Computed values

| Compound | Symmetry | Case | observed | Functional | Remark | Result |
|---|---|---|---|---|---|---|
| NaAcPo2 | R-3m | (11-20) surface, 12.0 Å film | - | GGA-PBEsol | - | conduction band minimum below the vacuum level 3.1 eV |
| Zr3MoHf2Ta2C4N4 | C2/m | - | - | GGA-PBEsol | - | theoretical band-gap energy 0.0 eV |
| GaLaCaSi | Amm2, #38 | neutral calcium monovacancy, 28-atom supercell | - | r²SCAN | - | near-Fermi-level density of states (DOS, window half-width ≈ 0.4 eV) 0.479 states/eV per atom |
| PdAg<sub>5</sub>Sc<sub>2</sub>In<sub>4</sub> | I4mm, #107 | - | - | MACE-MPA-0 (machine-learned potential) | doubtful: it relaxed to a cell whose proportions differ from the given one's by over 8% | maximum zone-centre phonon frequency ω<sub>max</sub> of the modelled cell 201.5 cm^-1; energy of mixing ΔE<sub>mix</sub> (reference states: In<sub>2</sub>ScPd<sub>3</sub> and In<sub>2</sub>ScAg<sub>3</sub>, both in space group P4/mmm) -2.333 meV per atom |
| Pb<sub>2</sub>SrB<sub>3</sub>P<sub>3</sub>O<sub>15</sub> | C2, #5 | - | - | RS-DDH | - | theoretical band-gap energy 7.5 eV |
| HfGe<sub>2</sub>Si<sub>3</sub>N<sub>8</sub> | C2/m, #12 | neutral germanium antisite on the silicon site (4-fold site), 56-atom simulation cell, with respect to the elemental phases | - | GGA-PBEsol | doubtful: the cell isn't fully relaxed | formation energy 1.9 eV |
| (110) Ag<sub>2</sub>SrTe<sub>2</sub> surface | C2/c, #15 | 9.7 Å slab | - | r2SCAN+D3(BJ)-ATM | - | conduction band minimum below the vacuum level 3.3 eV |
| (110) MnTa surface | Pm-3m, #221 | 6.4 Å slab | - | r²SCAN | - | near-Fermi-level density of states (DOS, window half-width ≈ 0.2 eV) 0.745 states/eV per atom; spin polarization near the Fermi level -37.22 %; largest on-site spin moment 2.749 μB |
| Ga<sub>4</sub>Au<sub>3</sub>PdY<sub>2</sub> | C222, #21 | substitutional lithium impurity at the gallium site (site 2 of 3), 1 out of 12 | - | r²SCAN | - | near-Fermi-level density of states (DOS, window half-width ≈ 0.4 eV) 0.474 states/eV per atom |
| AuAg4 | - | (10-11) film, about 10 Å thick ({733} on the underlying cubic axes) | - | r²SCAN | - | near-Fermi-level density of states (DOS, window half-width ≈ 0.2 eV) 0.249 states/eV per atom |
| (11-20) Ge<sub>2</sub>SeTe surface | R3m, #160 | 6.1 Å slab | - | GGA-PBEsol | - | conduction band minimum below the vacuum level 4.3 eV |
| SnHf<sub>2</sub>S<sub>6</sub> | - | neutral sulfur monovacancy in a sheet, 36-atom supercell | - | HSE | doubtful | ionization potential (IP) 6.8 eV |
| (010) Na<sub>3</sub>Fr<sub>2</sub>Br<sub>5</sub> surface | C2/m, #12 | 9.3 Å slab | - | HSE | - | theoretical band-gap energy 4.8 eV |
| aluminum monotelluride | Fm-3m, #225 | - | - | vdW-DF-cx | - | near-Fermi-level density of states (DOS, window half-width ≈ 0.4 eV) 0.425 states/eV per atom |
| Fe<sub>5</sub>As<sub>4</sub> | Imm2, #44 | - | - | HSE | doubtful: it includes the strain energy of another functional's geometry | ΔE<sub>f</sub> -0.1 eV atom⁻¹ |
| Sn<sub>2</sub>CaK<sub>2</sub>S<sub>4</sub> | C2/m, #12 | - | - | HSE | - | theoretical band-gap energy 1.7 eV |
| Ag<sub>4</sub>Rb<sub>2</sub>S<sub>3</sub> | C2/m, #12 | - | a = 17.808, b = 4.31, c = 11.799 Å (single crystal, 294 K, single-crystal X-ray diffraction, on the paper's own axes) | r²SCAN | - | a-axis length 18.08 Å; b-axis lattice constant 4.301 Å; c lattice constant 11.85 Å; cell angle beta (conventional cell) 108.4 degrees |
| AuKC<sub>2</sub> | P4/mmm, #123 | substitutional cadmium impurity at the gold site, 1 out of 8 | - | mBEEF | doubtful: it includes the strain energy of another functional's geometry | energy of substitution 1.8 eV |
| NiPdF<sub>6</sub> | R-3, #148 | - | - | LDA | - | largest on-site spin moment 1.541 μB |
| ZnPd<sub>4</sub>Ti<sub>4</sub> | I4/mmm, #139 | - | - | r2SCAN+SOC | doubtful: it includes the strain energy of another functional's geometry | ΔE<sub>f</sub> -0.5 eV atom⁻¹ |
| NiCoGe | - | thin film exposing the (10-10) face, slab thickness of about 11 Å, indexed in the ordered cell, Co atoms nearest the surface replaced with Pt | - | PBEsol+DMFT | - | theoretical band-gap energy 0.0 eV |
| (001) Al<sub>2</sub>AuCa surface | Cmcm, #63 | 3.5 Å slab | - | TM | - | E<sub>vac</sub> − E<sub>F</sub> 3.9 eV |
| GeBrAt | P3m1, #156 | neutral astatine monovacancy, 27-atom supercell | - | LDA | - | theoretical largest energy gap near the Fermi level 0.937 eV; theoretical energy of the lowest unoccupied state relative to the highest occupied state 0.000 eV |
| HgMnRb<sub>2</sub>Cl<sub>6</sub> | R-3, #148 | neutral rubidium monovacancy, 30-atom supercell | - | GGA-PBEsol | not the ground state | total magnetic moment per cell 14 μB; largest on-site spin moment 4.152 μB |
| FrKI2 | R-3m | (10-10) surface, 12.0 Å film | - | HSE | - | ⟨d<sub>NN</sub>⟩ 3.544 Å; film thickness t from the outermost nuclear positions 10.92 Å; shortest interatomic distance d<sub>min</sub> 3.319 Å |
| Ba2HfOS3 | Immm | (010) surface, 12.4 Å film | - | HSE | - | theoretical lowest direct band-gap energy E<sub>dir</sub> 2.318 eV |
| dimanganese boride | I4/mcm, #140 | substitutional oxygen impurity at the boron site, O doping level: 25% | - | GGA-PBEsol | - | near-Fermi-level density of states (DOS, window half-width ≈ 0.4 eV) 1.029 states/eV per atom |
| Bi<sub>2</sub>STeI<sub>2</sub> | Pm, #6 | ultrathin sheet, 1L | - | HSE06+D3 | - | ⟨d<sub>NN</sub>⟩ 2.925 Å; height difference Δz between the highest and lowest atoms 3.913 Å; a-axis length 4.259 Å; b-axis lattice constant 7.508 Å |
| (11-20) Cu<sub>2</sub>AgNi surface | R-3m, #166 | 5.2 Å slab | - | EAM (force field) | - | surface energy per unit area 1.4 J m⁻² |
| Ta<sub>4</sub>CN<sub>3</sub> | P-6m2, #187 | substitutional arsenic impurity at the nitrogen site (site 1 of 2), 1 out of 12 | - | r²SCAN | - | energy of substitution 5.0 eV |
| Mn2Al5Ga | Cmmm | - | - | PBEsol+DMFT | - | highest long-lived on-site d-electron moment in the paramagnetic (PM) phase 1.834 μB; max. instantaneous d moment 2.486 μB |
| (110) In<sub>3</sub>PdSc<sub>4</sub> surface | P4/mmm, #123 | 7.0 Å slab | - | GGA-PBEsol | - | E<sub>vac</sub> − E<sub>F</sub> 3.9 eV |